Computed values

With r2SCAN, we obtain for A15 Zr3Au (species: InSb) an energy given off on taking up solid InSb of 2.31 eV per formula unit of InSb and an InSb uptake by weight in the first reaction step of 13.7 %.

Calculations on La2YbScO6 (space group P21/c) with r2SCAN yield an E_f of -3.70 eV/atom.

Calculations on LaAuGe (space group P63mc) (compare: elements) with PBE yield a PBE-optimized volume of 24.10 Å³/atom and an energy of formation calculated with the PBE functional of -0.887 eV/atom. Experimentally, it has a volume of 23.45 Å³/atom (diffraction).

Calculations on Zr2P2SeS (space group P4mm) with r2SCAN yield a bulk modulus K of 46 GPa.